compound  symmetry  system  observed  method  magnetization M [Bohr magnetons per atom]
InCu$_{2}$Gd  Fm$\bar{3}$m, no. 225  -  -  DFT (r2SCAN)  1.77
UPTe  I4/mmm, no. 139  -  saturation moment per atom = 0.4567 μB (5 K, spontaneous moment from easy-axis magnetisation)  hybrid DFT (HSE06)  0.67
CoIr$_{3}$Ru  -  (001)-oriented slab, film thickness ~10 Å, plane indexed on the ordered lattice, Cu replacing the outermost Ir atoms  -  DFT-LDA  0.26
GdLa2O3  P-3m1  -  -  hybrid DFT (HSE06)  1.17
(100) Ni$_{4}$Pd surface  I4/mmm, no. 139  8.9 Å thin film  -  DFT (r2SCAN)  0.71
(010) double perovskite CoCa$_{2}$TeO$_{6}$ surface  -  5.6 Å thin film  -  r2SCAN+rVV10  0.30
Ga$_{2}$Co$_{5}$Mn  I4/mmm, no. 139  -  -  DFT (r2SCAN)  1.31
Pt$_{7}$Co$_{2}$  Fmmm, no. 69  -  -  hybrid DFT (HSE06)  0.67